When Ta$_{3}$Nb$_{3}$Ir$_{2}$ (space group Pmm2) is calculated with SevenNet-0 (machine-learned potential), the wavenumber of the lowest-lying optical phonon at the Brillouin zone centre (negative if imaginary) is 77.13 cm⁻¹. We ran DFT (PBEsol) on YLaIrZn (space group F$\bar{4}$3m) and found that its wavenumber of the lowest-lying optical phonon at the Brillouin zone centre (negative if imaginary) is 58.72 cm⁻¹, its λ$_{e}$-ph is 0.541 and its electron mean free path λ (300 K) is 4.551 nm. When SrCa$_{2}$Au$_{3}$ (space group P4/mmm) is calculated with PET-OMAD-S (machine-learned potential), the wavenumber of the lowest-lying optical phonon at the Brillouin zone centre (negative if imaginary) is 46.10 cm⁻¹. When CaAuZn2Sn (space group I4mm) is calculated with DFT (PBEsol), the wavenumber of the lowest-lying optical phonon at the Brillouin zone centre (negative if imaginary) is 46.37 cm⁻¹. We ran vdW-DF3-opt1 on NiAs-type TiS (biaxial ε$_{∥}$ = -2.4%, (10$\bar{1}$0) plane) and found that its wavenumber of the lowest-lying optical phonon at the Brillouin zone centre (negative if imaginary) is 258.9 cm⁻¹. When CaMg2Sb2 (space group P-3m1) (+1% uniaxial strain along [11-20]) is calculated with DFT (PBEsol), the wavenumber of the lowest-lying optical phonon at the Brillouin zone centre (negative if imaginary) is 77.16 cm⁻¹, the lattice thermal conductivity (κ$_{xx}$ + κ$_{yy}$ + κ$_{zz}$)/3 at 300 K is 5.034 W/(m·K), the phonon thermal conductivity perpendicular to the c-axis at 300 K is 5.055 W/(m·K), the c-axis component of the lattice thermal conductivity tensor at 300 K is 4.992 W/(m·K) and the isotopically pure lattice thermal conductivity κ$_{pure}$ at 300 K, averaged over x, y and z is 5.091 W/(m·K). In the lab, unstrained CaMg2Sb2 (P-3m1) shows a thermal conductivity of 4.55 W/(m K) (polycrystal, 295 K, laser flash). We ran DFT (PBEsol) on MgK$_{2}$ZnF$_{6}$ (space group Fm$\bar{3}$m) and found that its wavenumber of the lowest-lying optical phonon at the Brillouin zone centre (negative if imaginary) is 63.69 cm⁻¹, its average high-frequency dielectric constant is 2.240, its long-wavelength index of refraction (isotropic average) is 1.497 and its n$_{e}$ − n$_{o}$ is 0.000. When Ru2Al3 (space group I4/mmm) (-4.5% biaxial strain in the (110) plane, other dimensions held) is calculated with PET-MAD-S 1.6 (machine-learned potential), the wavenumber of the lowest-lying optical phonon at the Brillouin zone centre (negative if imaginary) is 156.5 cm⁻¹. We ran r2SCAN meta-GGA on Al2ZnGeO6 (space group R3) and found that its wavenumber of the lowest-lying optical phonon at the Brillouin zone centre (negative if imaginary) is 138.2 cm⁻¹. When Ca2AlNbO6 (space group I4/m) (on the lattice of Sr2AlNbO6) is calculated with optPBE-vdW, the wavenumber of the lowest-lying optical phonon at the Brillouin zone centre (negative if imaginary) is -109.8 cm⁻¹. We ran AM05 on InGa$_{3}$P$_{3}$Sb (space group P3m1) and found that its wavenumber of the lowest-lying optical phonon at the Brillouin zone centre (negative if imaginary) is 43.71 cm⁻¹. When TaNbPt$_{2}$ (space group C2/m) is calculated with DFT (PBEsol), the wavenumber of the lowest-lying optical phonon at the Brillouin zone centre (negative if imaginary) is 79.93 cm⁻¹. When GaAl$_{2}$As$_{2}$Sb (space group P3m1) is calculated with PET-MAD-S 1.6 (machine-learned potential), the wavenumber of the lowest-lying optical phonon at the Brillouin zone centre (negative if imaginary) is 52.60 cm⁻¹, the lattice thermal conductivity (κ$_{xx}$ + κ$_{yy}$ + κ$_{zz}$)/3 at 300 K is 26.40 W/(m·K), the phonon thermal conductivity perpendicular to the c-axis at 300 K is 29.19 W/(m·K), the c-axis component of the lattice thermal conductivity tensor at 300 K is 20.82 W/(m·K) and the isotopically pure lattice thermal conductivity κ$_{pure}$ at 300 K, averaged over x, y and z is 26.86 W/(m·K). When Ba$_{2}$ZrSnO$_{6}$ (space group P4/mmm) is calculated with MACE-MPA-0 (machine-learned potential), the wavenumber of the lowest-lying optical phonon at the Brillouin zone centre (negative if imaginary) is 79.59 cm⁻¹. When CdInAsTe (space group R3m) is calculated with PET-OMat-S (machine-learned potential), the wavenumber of the lowest-lying optical phonon at the Brillouin zone centre (negative if imaginary) is 29.98 cm⁻¹. We ran SOGGA on MgLa$_{2}$Y (space group P4mm) and found that its wavenumber of the lowest-lying optical phonon at the Brillouin zone centre (negative if imaginary) is 68.02 cm⁻¹. When γ-CsPbI$_{3}$ (space group Pnma) is calculated with DFT (PBEsol), the wavenumber of the lowest-lying optical phonon at the Brillouin zone centre (negative if imaginary) is 16.72 cm⁻¹. When beta-MoGe$_{2}$ (uniaxial strain ∥ [100]: -3.6%) is calculated with HSE06 hybrid DFT, the wavenumber of the lowest-lying optical phonon at the Brillouin zone centre (negative if imaginary) is 201.1 cm⁻¹. When CaAu$_{2}$Al (space group P6$_{3}$/mmc) is calculated with PET-OMat-S (machine-learned potential), the wavenumber of the lowest-lying optical phonon at the Brillouin zone centre (negative if imaginary) is 47.87 cm⁻¹. When Cd4SSe2Te (space group R3m) is calculated with MACE-MPA-0 (machine-learned potential), the wavenumber of the lowest-lying optical phonon at the Brillouin zone centre (negative if imaginary) is 26.11 cm⁻¹. We ran PET-OMAD-S (machine-learned potential) on PtAgIn$_{6}$ (space group P$\bar{6}$m2) and found that its wavenumber of the lowest-lying optical phonon at the Brillouin zone centre (negative if imaginary) is -53.60 cm⁻¹. When Mg6AlIn (space group P4/mmm) is calculated with PET-OMat-S (machine-learned potential), the wavenumber of the lowest-lying optical phonon at the Brillouin zone centre (negative if imaginary) is 86.63 cm⁻¹. When Sr4Zn (space group I4/m) is calculated with PET-OMAD-S (machine-learned potential), the wavenumber of the lowest-lying optical phonon at the Brillouin zone centre (negative if imaginary) is 44.09 cm⁻¹. We ran r2SCAN+rVV10 on PbS (space group P4/nmm) and found that its wavenumber of the lowest-lying optical phonon at the Brillouin zone centre (negative if imaginary) is 57.64 cm⁻¹. We ran SevenNet-0+D3(BJ) (machine-learned potential) on Sr$_{2}$ScTaO$_{6}$ (space group R$\bar{3}$) and found that its wavenumber of the lowest-lying optical phonon at the Brillouin zone centre (negative if imaginary) is -26.95 cm⁻¹. We ran DFT (PBEsol) on TlZnInI$_{2}$Br$_{4}$ (space group C2) and found that its wavenumber of the lowest-lying optical phonon at the Brillouin zone centre (negative if imaginary) is 27.65 cm⁻¹, its average high-frequency dielectric constant is 4.841 and its long-wavelength index of refraction (isotropic average) is 2.200. When kotulskite (PdTe) (space group P6$_{3}$/mmc) (biaxial ε$_{∥}$ = -1.2%, (10$\bar{1}$0) plane) is calculated with PET-MAD-S 1.6 (machine-learned potential), the wavenumber of the lowest-lying optical phonon at the Brillouin zone centre (negative if imaginary) is 55.52 cm⁻¹. We ran DFT (PBEsol) on BaBi (space group P-6m2) and found that its wavenumber of the lowest-lying optical phonon at the Brillouin zone centre (negative if imaginary) is 55.93 cm⁻¹. When AcLaTl$_{2}$Se$_{2}$S$_{2}$ (space group P2/m) is calculated with DFT (PBEsol), the wavenumber of the lowest-lying optical phonon at the Brillouin zone centre (negative if imaginary) is 18.64 cm⁻¹, the average high-frequency dielectric constant is 7.473 and the long-wavelength index of refraction (isotropic average) is 2.734. We ran HSE06 hybrid DFT on WTaCu$_{2}$ (space group P$\bar{6}$m2) and found that its wavenumber of the lowest-lying optical phonon at the Brillouin zone centre (negative if imaginary) is 51.92 cm⁻¹. We ran DFT (PBEsol) on ScSbO$_{4}$ (space group C2/m) and found that its wavenumber of the lowest-lying optical phonon at the Brillouin zone centre (negative if imaginary) is 99.93 cm⁻¹, its average high-frequency dielectric constant is 4.007 and its long-wavelength index of refraction (isotropic average) is 2.002. We ran DFT (PBEsol) on InGaBP$_{3}$ (space group P6$_{3}$mc) (biaxial ε$_{∥}$ = -1%, (0001) plane) and found that its wavenumber of the lowest-lying optical phonon at the Brillouin zone centre (negative if imaginary) is 38.45 cm⁻¹.